First-principles data

| formula | symmetry | system | method | remark | result | measured |
|---|---|---|---|---|---|---|
| ordered Ga0.5Al0.5N | Cm, monoclinic | germanium-for-gallium substitution (site 1 of 3), 1 in 9 | DFT-r2SCAN | - | substitution energy 3.18 eV | - |
| Cr2 Ge1 Si1 Te6 | R3, rhombohedral | freestanding sheet, 1 layer | MACE-MPA-0+D3(BJ) (machine-learned potential) | - | cleavage energy Ecl 0.44 J m⁻² | - |
| Al1 Ga2 N1 P2 | Imm2, orthorhombic | (100) face, 7.2 Å film | DFT-r2SCAN | doubtful: it includes the strain energy of another functional's geometry | specific surface energy 0.95 J m⁻² | - |
| zincblende GaAs | F-43m, cubic | neutral gallium-site vacancy, 32-atom cell | DFT-PBEsol | doubtful: the moment doesn't fit the electron count, so bands are partly filled on this k-mesh | total spin moment per cell 1.648 μ_B; largest on-site spin moment 0.085 μ_B | - |
| ordered GeTe0.5Se0.5 | Pmc21, orthorhombic | freestanding sheet, 1 layer | vdW-DF-cx | doubtful | conduction-band effective mass 0.11 m0 | - |
| O4 Si1 Ti1 | C2, monoclinic | - | DFT-PBEsol | - | lattice parameter a 9.160 Å; lattice constant b 5.189 Å; c 9.151 Å; volumetric mass density 2.138 g/cm3; nearest-neighbor distance averaged over all atoms 1.695 Å; ∠(a, c) of the conventional cell 91.89 deg | - |
| ordered InP0.4As0.6 | R3m, rhombohedral | (11-20) face, 6.4 Å film | DFT (LDA) | doubtful: it includes the strain energy of another functional's geometry | specific surface energy 0.74 J m⁻² | - |
| Hf1 Te2 | P-3m1, trigonal | - | DFT (LDA) | - | V/N 27.7 Å³ per atom | - |
| Ga5 In2 P7 | Imm2, orthorhombic | - | SevenNet-0 (machine-learned potential) | - | enthalpy of formation -0.35 eV atom⁻¹ | - |
| zincblende GaN | F-43m, cubic | (110) face, 8.0 Å film | HSE06@PBE | - | computed energy band gap 2.55 eV | bulk GaN (zincblende, F-43m): band gap = 3.3 eV (0 K, direct) |
| Bi2 O1 S2 | P4/nmm, tetragonal | freestanding sheet, 1 layer | HSE06@PBE | - | computed energy band gap 1.28 eV | Bi2 O1 S2 (P4/nmm): optical gap = 0.99 eV (from a Tauc plot that assumes a direct transition, at an unstated temperature, by diffuse reflectance, on a powder) |
| ordered WSe1.5S0.5 | Cm, monoclinic | niobium-for-tungsten substitution (site 1 of 3), 8.33% Nb | PBE+D3(BJ) | - | lattice parameter a 11.32 Å; lattice constant b 6.537 Å; c 7.276 Å; mean distance between the dopant and its 6 nearest neighbours 2.548 Å; volumetric strain based on volume per atom -0.221 % | - |
| Al2 As1 In3 P4 | Cm, monoclinic | - | DFT-PBE | - | enthalpy of formation -0.36 eV atom⁻¹ | - |
| Lu1 Ru2 Si2 | I4/mmm, tetragonal | - | DFT-r2SCAN | - | V/N 16.1 Å³ per atom | volume = 16.06 Å³/atom (diffraction) |
| ordered HgSe0.5Te0.5 | P3m1, trigonal | (11-20) face, 9.1 Å film | DFT-PBE | - | specific surface energy 0.06 J m⁻² | - |
| TiIrO4 | I-4m2 | (100) surface, 3.9 Å film | vdW-DF2 | - | work function φ 6.55 eV | - |
| white tin (Sn) | - | (100) face, 5.9 Å film | DFT-PBE | - | work function φ 3.86 eV | work function = 4.4 eV ((100) face) |
| Al1 Nb1 Ru2 | P4/mmm, tetragonal | (110) face, 6.6 Å film | DFT-PBE | - | work function φ 4.63 eV | - |
| ordered W0.75Mo0.25 | P21/m, monoclinic | (010) face, 6.7 Å film | DFT-PBEsol | - | specific surface energy 3.54 J m⁻² | - |
| Al1 O2 Rb1 | Pna21, orthorhombic | (010) face, 8.0 Å film | HSE06@PBE | - | computed energy band gap 4.34 eV | - |
| Cl6 Na3 Sc1 | P21/c, monoclinic | indium-for-scandium substitution, 1 in 4 | DFT-PBEsol | doubtful: it includes the strain energy of another functional's geometry | substitution energy 4.09 eV | - |
| Co1 Cu1 Si2 | Pmn21, orthorhombic | (010) face, 15.6 Å film | DFT-PBE | - | specific surface energy 1.69 J m⁻² | - |
| Al5 Mo1 | P6322, hexagonal | (10-10) face, 4.3 Å film | r²SCAN+rVV10 | - | work function φ 4.53 eV | - |
| GaAl5As6 | Pmm2 | - | LAK | doubtful: it includes the strain energy of another functional's geometry | enthalpy of formation -0.56 eV atom⁻¹ | - |
| Bi4 Br3 I1 Se4 | Pm, monoclinic | - | DFT-r2SCAN | - | V/N 32.7 Å³ per atom | - |
| GeSi2N4 | I-42d | - | DFT-PBE | - | computed energy band gap 3.00 eV | - |
| ordered AlP0.25As0.75 | Amm2, orthorhombic | - | DFT-HSE06 | - | computed widest DOS gap near the Fermi level EF 1.982 eV; computed occupied-unoccupied gap 1.982 eV | - |
| N3 Ti2 Zr1 | Immm, orthorhombic | - | DFT-PBEsol | - | enthalpy of formation -1.90 eV atom⁻¹ | - |
| Al1 As1 B2 P2 | P3m1, trigonal | - | DFT-PBE | - | incompressibility 112 GPa | - |
| In3 K1 | Fm-3m, cubic | (110) face, 8.0 Å film | MACE-MPA-0 (machine-learned potential) | - | specific surface energy 0.22 J m⁻² | - |
| CaMg2 | P63/mmc | (10-10) surface, 16.1 Å film | MEAM (force field) | - | specific surface energy 0.69 J m⁻² | - |
| GaAlP2 | R3m | under +4.5% of biaxial strain in the (0001) plane ({111} on the underlying cubic axes) | DFT-PBEsol | - | lattice parameter a 4.031 Å; c 18.50 Å | - |